hexagonal MoTe2, two-dimensional structure, 1 layer / HSE06@PBE / theoretical energy gap 1.57 eV; vs measured: MoTe2 (P63/mmc): optical gap 1.19 eV (film, 1 layer, 2 K, photoluminescence)